Calculated properties

[HSE] Ag2HgSnSe4 in Pmn21 (remark: doubtful): calculated widest band gap in the vicinity of the Fermi level = 0.463 eV, calculated energy of the lowest unoccupied state relative to the highest occupied state = 0.463 eV
[DD-RSH-CAM] YAlGeO5 in Pbam: calculated widest band gap in the vicinity of the Fermi level = 7.640 eV, calculated energy of the lowest unoccupied state relative to the highest occupied state = 7.640 eV
[r²SCAN+D3(BJ)] nordenskiöldine (CaB₂SnO₆), neutral H interstitial defect (Hᵢ), 40-atom cell: calculated widest band gap in the vicinity of the Fermi level = 2.616 eV, calculated energy of the lowest unoccupied state relative to the highest occupied state = 0.869 eV
[GGA-PBEsol] MnZnTi₂O₆ in R3, no. 146, neutral Zn-on-Ti antisite defect (Zn_Ti) (site 2 of 2), 40-atom cell (remark: doubtful): calculated widest band gap in the vicinity of the Fermi level = 0.694 eV
[HSE] hexagonal boron nitride, Ga-on-B substitution (Ga_B), 12.5% Ga: calculated widest band gap in the vicinity of the Fermi level = 3.598 eV, calculated energy of the lowest unoccupied state relative to the highest occupied state = 3.598 eV; vs measured: undoped BN (hexagonal, P63/mmc): band gap 6.4 eV (approximate)
[PBEsol0] BiSb₅Se₆Te₃ in P1, no. 1, neutral vacancy on the Te sublattice (V_Te) (next to 1 Bi and 5 Sb), 30-atom cell: calculated widest band gap in the vicinity of the Fermi level = 1.383 eV, calculated energy of the lowest unoccupied state relative to the highest occupied state = 1.383 eV
[HSE] GeSi₅ in Pm, no. 6: calculated widest band gap in the vicinity of the Fermi level = 0.898 eV, calculated energy of the lowest unoccupied state relative to the highest occupied state = 0.898 eV
[r²SCAN] Zn7S2Te5 in R3m, neutral Te-on-Zn antisite (site 7 of 7), 42-atom cell: calculated widest band gap in the vicinity of the Fermi level = 0.779 eV, calculated energy of the lowest unoccupied state relative to the highest occupied state = 0.779 eV
[evGW0@r²SCAN] In2S3 in Pbam, Se substituting for S (site 2 of 3), 1 in 24: calculated widest band gap in the vicinity of the Fermi level = 2.106 eV, calculated energy of the lowest unoccupied state relative to the highest occupied state = 2.106 eV; vs measured: undoped In2S3 (I41/amd): band gap 2.1 eV
[HSE] Ga5Al3P6As2 in Cm, C substituting for P (site 4 of 6), 1 in 12: calculated widest band gap in the vicinity of the Fermi level = 1.829 eV, calculated energy of the lowest unoccupied state relative to the highest occupied state = 0.000 eV
[vdW-DF-cx] zircon-type lutetium vanadate: calculated widest band gap in the vicinity of the Fermi level = 2.923 eV, calculated energy of the lowest unoccupied state relative to the highest occupied state = 2.923 eV; vs measured: band gap 3.76 eV (optical absorption)
[LDA] α-Ga2O3 in R-3c, Bi substituting for Ga, 1 in 16: calculated widest band gap in the vicinity of the Fermi level = 1.581 eV, calculated energy of the lowest unoccupied state relative to the highest occupied state = 1.581 eV; vs measured: undoped Ga2O3 (α, corundum, R-3c): band gap 5.1 eV
[HSE] Rb₂Cu₂TiTe₄ in C222, no. 21, Mn-on-Cu substitution (Mn_Cu) (site 2 of 2), 1 in 8 (remark: doubtful): calculated widest band gap in the vicinity of the Fermi level = 0.540 eV
[HSE] In₃GaP₃As in Amm2, no. 38: calculated widest band gap in the vicinity of the Fermi level = 1.213 eV, calculated energy of the lowest unoccupied state relative to the highest occupied state = 1.213 eV
[r²SCAN+D3(BJ)-ATM] H2CdO2 in Cm: calculated widest band gap in the vicinity of the Fermi level = 2.312 eV, calculated energy of the lowest unoccupied state relative to the highest occupied state = 2.312 eV; vs measured: H2CdO2 (P-3m1): band gap 4.45 eV (nanostructure, 40 nm, optical absorption)
[HSE] BiGaO₃ in P-1, no. 2, neutral native O interstitial (Oᵢ), 30-atom cell (remark: doubtful: the cell isn't fully relaxed): calculated widest band gap in the vicinity of the Fermi level = 3.022 eV, calculated energy of the lowest unoccupied state relative to the highest occupied state = 3.022 eV